First-principles data

magnesium lead sulfide (MgPb₂S₃) in Immm, No. 71; HSE06; CBM effective mass 0.26 mₑ
scandium silver selenide (ScAgSe₂) in C2/m, No. 12; PBEsol; ΔE_f -1.08 eV per atom
KYIn₂I₃Cl₃ in P1, No. 1; HSE06; ΔE_f -1.53 eV per atom
Sn2Cd2SSe3 in R3m; HSE06; computed band-gap energy 0.32 eV
lanthanum yttrium thallium selenide (La₂YTl₃Se₆) in C2/m, No. 12; PBEsol; ΔE_f -1.38 eV per atom
Sr-Zn-Ga-Al compound Sr₂ZnGa₃Al₄ in P4̄m2, No. 115; HSE06; computed band-gap energy 0.00 eV
Sr₂GeSe₃ in P3̄m1, No. 164; HSE06; computed minimum direct band gap 2.211 eV
niobium fluoride (NbF₄) in I4/mmm, No. 139, +1% uniaxial strain along [100]; r2SCAN+rVV10; volume 13.0 A^3/atom
rhodium copper germanide (Rh₂CuGe) in P4/mmm, No. 123; r2SCAN; wavenumber of the lowest-lying optical phonon at the Brillouin zone centre (negative if imaginary) 82.56 cm⁻¹
Ca2Mg3Pd2 in C2/m, +1% biaxial strain in the (001) plane; vdW-DF-C09; D(E) averaged from about 0.2 eV below to about 0.2 eV above E_F 0.502 states/eV per atom
Ba-Ni-Ga compound BaNiGa₂ in R3̄m, No. 166; PBEsol; in-plane ρ_0 × λ (⊥ c) 9.958 10⁻¹⁶ Ω m²; ρ_0 × λ (∥ c) 18.23 10⁻¹⁶ Ω m²
Zn₄GeSe₅ in I4, No. 79; PBEsol (remark: doubtful); average electronic part of the relative permittivity 16.51; isotropically averaged refractive index n(λ → ∞) 4.063
barium silver phosphide (BaAgP) in P6̄m2, No. 187, -1.5% uniaxial strain along [0001]; PET-MAD-S 1.6 (machine-learned potential); volume 26.0 A^3/atom [observed: unstrained BaAgP (P63/mmc): volume 25.76 Å³/atom (diffraction)]
Ni5PdCu2 in I4/mmm; HSE06; net spin moment 0.57 μ_B/atom
Ba₃Ca₃Bi₂SbH₃ in R32, No. 155, at 2 GPa; HSE06; computed band-gap energy 1.11 eV
HfSnS2Se2 in Cm; HSE06+D3(BJ); computed band-gap energy 0.37 eV
iron gallium sulfide (Fe₂Ga₂S₅) in P3̄m1, No. 164, +2.4% uniaxial strain along [11-20], other dimensions held; r2SCAN+rVV10 (remark: not the ground state; without LO-TO splitting); highest Γ-point phonon frequency 435 cm⁻¹
K₂GeAs₂ in Ibam, No. 72; PBEsol; ΔE_f -0.38 eV per atom
Li2TeBr6 in P-31m; MACE-MPA-0+D3(BJ) (machine-learned potential); Hill shear modulus 10.90 GPa; Young's modulus E in the Hill approximation 27.28 GPa; elastic tensor component C11 41.74 GPa; elastic tensor component C12 10.69 GPa; elastic tensor component C13 7.33 GPa; elastic tensor component C33 32.30 GPa
Ba₂LuO₃F in P4/nmm, No. 129; PBEsol; CBM effective mass 0.68 mₑ
hexagonal close-packed Zr, +3% shear strain between [11-20] and [0001]; HSE06; computed band-gap energy 0.00 eV [observed: unstrained Zr (P63/mmc): band gap 0 eV (a metal, no gap)]
LiC₂HO₂ in P1̄, No. 2, +1.5% uniaxial strain along [100]; r2SCAN; low-frequency dielectric constant 4.4
ordered Sr₁.₅Ca₀.₅Mg₃Ga in R3m, No. 160; PET-OMat-S (machine-learned potential); ΔE_f -0.15 eV per atom
strontium platinum germanide (SrPtGe₃) in I4mm, No. 107; PBEsol; ΔE_f -0.68 eV per atom